| formula | symmetry | system | method | remark | result | expt. |
|---|---|---|---|---|---|---|
| tetragonal SrAcInO4 | I4mm | - | GGA-PBEsol | - | lowest zone-center optical phonon frequency (negative if imaginary) -55.18 1/cm; mean electronic dielectric constant ε∞ 4.455; mean long-wavelength refractive index 2.111; extraordinary minus ordinary refractive index 0.039 | - |
| monoclinic SrBi2O4 | C2/m | biaxially strained by -1.5% in the (100) plane | PBE0+SOC | - | calculated minimum vertical band gap 4.417 eV | - |
| tetragonal Hf3TiCN3 | P4/mmm | lattice fixed to that of Hf3ZrCN3 | r²SCAN | - | D(E) averaged from about 0.2 eV below to about 0.2 eV above EF 0.328 states/eV per atom | - |
| AlGeP | Cm | - | MACE-MPA-0 (machine-learned potential) | - | volume 21.7 Å³ per atom | - |
| tetragonal Zr2AgAs4 | P-4m2 | - | PET-OMat-S (machine-learned potential) | - | elastic stiffness constant C44 36.92 GPa; ν_VRH 0.305; longitudinal sound speed in the polycrystalline material 4.576 km/s; S-wave velocity of the polycrystalline material 2.425 km/s; elastic-constant Debye temperature TD 296.6 K | - |
| monoclinic Ca2CdZnSe2S2 | C2 | - | PET-MAD-S 1.6 (machine-learned potential) | - | lowest zone-center optical phonon frequency (negative if imaginary) 59.91 1/cm | - |
| trigonal Ge3N4 | P31c | - | r²SCAN | - | lowest zone-center optical phonon frequency (negative if imaginary) 117.9 1/cm; mean electronic dielectric constant ε∞ 4.782; mean long-wavelength refractive index 2.187; extraordinary minus ordinary refractive index -0.010 | Ge3N4 (Fd-3m): refractive index 2.4 (Brillouin scattering combined with laser ultrasonics) |
| Mo2VC | P63/mmc | - | GGA-PBEsol | without LO-TO splitting | ω_max(Γ) 684 1/cm | - |